First-principles data

| compound | space group | system | theory | remark | result | experimental value |
|---|---|---|---|---|---|---|
| Ti4O5 | I4/m, #87 | (100)-oriented surface, d_slab = 13.3 Å | PBE | - | work function 2.62 eV | - |
| YNbO4 | P2/c | - | r2SCAN | doubtful: it includes the strain energy of another functional's geometry | energy of formation -3.52 eV/atom | - |
| NbSSe | R3m | - | PBE+D3(BJ) | - | energy of formation -1.01 eV/atom | - |
| GaAlN2 | R3m | (11-20) surface, 4.7 Å film | PBEsol | - | mean distance to the nearest neighbour 1.836 Å; distance between the film's outermost nuclei 3.268 Å; shortest distance between two atoms 1.797 Å | - |
| δ′-dititanium nitride | - | (001)-oriented surface, d_slab = 11.0 Å | PBEsol | - | work function 3.59 eV | - |
| TaWMoP3 | P3m1, #156 | As on the P site (next to 3 Ta and 3 W), 1 out of 12 | r²SCAN+D3(BJ)+SOC | - | density of states within about 0.4 eV of the Fermi level 0.399 states/eV per atom | - |
| ordered In0.5Al0.5As0.5Sb0.5 | Pmm2, #25 | neutral Al interstitial, simulation box of 32 atoms | PBE | - | largest shift of a host atom 0.154 Å | - |
| Re36SeN11 | R32, #155 | - | PBEsol | - | density of states within about 0.4 eV of the Fermi level 0.432 states/eV per atom | - |
| NbTaV2Se8 | P-1 | - | r2SCAN | - | volume 21.5 Å³/atom | - |
| WGeSi | I4mm, #107 | - | PBE | - | density of states within about 0.4 eV of the Fermi level 0.194 states/eV per atom | - |
| ordered Ba0.5Sr0.5F2 | P4/nmm, #129 | (100)-oriented surface, d_slab = 8.4 Å | HSE06@PBE | - | ionization energy 8.21 eV | - |
| PtTe2 | P-3m1 | - | rVV10 | - | theoretical band gap 0.00 eV | PtTe2 (layered 1T, P-3m1): band gap 0.5 eV (monolayer, scanning tunneling spectroscopy) |